Compound & Space group & System & Theory & Remark & Result & observed \\
\hline
Ba2InBi & Amm2 & +3.6% shear strain between [100] and [001] & DFT (PBE) & - & near-Fermi-level density of states (DOS, window half-width ≈ 0.2 eV) 0.641 states/eV per atom; average band velocity magnitude at EF 3.076 10⁵ m/s; energy relative to the unstrained structure 1.734 meV/atom; shear component of the stress tensor 0.365 GPa & - \\
ReWS3Se & - & 2D form, on the lattice of NbWS3Se & DFT (PBEsol) & doubtful & vacuum work function 4.4 eV & - \\
Ti3SnC4 & P-43m & - & GFN1-xTB (tight binding) & - & bulk modulus K 178 GPa & - \\
6H-zinc monosulfide & P6_3mc & started as P63mc (form 2) & DFT (PBE) & - & energy relative to the P63mc (form 1) phase -0.20 meV/atom & - \\
NaCr4Co3O12 & Im-3 & - & PBE+U & - & maximum atom-resolved spin moment 2.770 Bohr magnetons & - \\
MgCd2ZnO4 & P3m1 & -3% biaxial strain in the (0001) plane & MACE-MPA-0+D3(BJ) (machine-learned potential) & - & mean atomic volume 14 Å3/atom & - \\
rhombohedral Ba2BiTaO6 & - & - & DFT (PBEsol) & doubtful: the cell is unstable against strain in DFT & second-order elastic constant C11 68.81 GPa; second-order elastic constant C12 259.9 GPa; second-order elastic constant C13 94.09 GPa; second-order elastic constant C33 185.1 GPa; second-order elastic constant C44 -130.6 GPa & - \\
GeSi3 & Cm & +2% uniaxial strain along [001], other dimensions held & DFT (PBE) & - & hole effective mass (harmonic mean over directions) 0.255 m_0; energy relative to the unstrained structure 3.599 meV/atom; axial stress under uniaxial loading (tensile positive) 2.472 GPa & - \\
InGa3O6 & R3 & +3% biaxial strain in the (0001) plane, other dimensions held & HSE06@PBE & - & calculated lowest direct band-gap energy E_dir 3.539 eV & In0.5Ga1.5O3 (alloy, monoclinic beta-Ga2O3 type (dominant), C2/m): band gap = 4.55 eV (film) \\
In2Ga6Te3Se5 & P3m1 & - & r2SCAN+D3(BJ) & - & CBM effective mass 0.13 m_0 & - \\
La2Mn2O3Se2 & I4/mmm & - & r2SCAN meta-GGA & - & calculated lowest direct band-gap energy E_dir 1.587 eV & - \\
ScAlN2 & P4/mmm & -1.6% biaxial strain in the (110) plane & HSE03 & - & calculated VBM–CBM gap 1.5 eV & - \\